compound, symmetry, system, theory, calculated energy gap [eV], observed
WMoGeSi3, Amm2, "(010) slab, thickness t = 6.9 Å", PBE, 0.00, -
Sc2AlN3, C2/c, "(010) surface, 4.6 Å film", RPBE, 0.00, -
AgCuO4, Imma, "(110) slab, thickness t = 4.1 Å", PBE+D3(BJ), 0.00, -
Ag2GeS3, Cmc21, -, LDA, 0.26, band gap = 1.98 eV (optical absorption edge)
BiSc3Se2S4, -, atomically thin sheet, revTPSS, 1.77, -
CsRbZn2Br6, P-6m2, -, RPBE, 3.47, -
tin(II) oxide, Pbcm, "atomically thin sheet, 1 monolayer", HSE06@PBE, 3.12, "SnO (P4/nmm): optical gap = 4.2 eV (nanostructure, 1 layer, electron energy-loss onset)"
ε-indium(II) selenide, -, "atomically thin sheet, 1 monolayer", PBE+D3, 1.67, "InSe (P-6m2): optical gap = 1.9 eV (film, 2 layers, 300 K, photoluminescence)"
ZnWO4, P2/c, "(001) surface, 9.9 Å film", HSE06@PBE, 4.76, -
ZnGeN2, P21/c, "(010) surface, 9.6 Å film", RPBE, 1.69, bulk ZnGeN2 (Pna21): band gap = 3.4 eV (photoluminescence)
In2GaAs3, Imm2, -, PW91, 0.00, -
In6Te4SeS, Cm, -, PBE+D3(BJ), 0.41, -